First-principles data

formula & symmetry & functional & result & measured \\
\hline
Li4Ge3 & Immm & r2SCAN & mean atomic volume 15.4 Å³/atom & - \\
monoclinic ordered Ga$_{0.75}$Al$_{0.25}$N & Pm & HSE06 & calculated direct band gap 3.72 eV & Ga0.75Al0.25N (alloy, P63mc): band gap = 3.95 eV (film, 106 nm, 300 K, spectroscopic ellipsometry) \\
ZnBe2Te3 & Cc & HSE06 & total magnetic moment per atom 0.00 μB/atom & - \\
monoclinic C$_6$H$_{10}$S & C2/c & r²SCAN+D4 & total magnetic moment per atom 0.00 μB/atom & - \\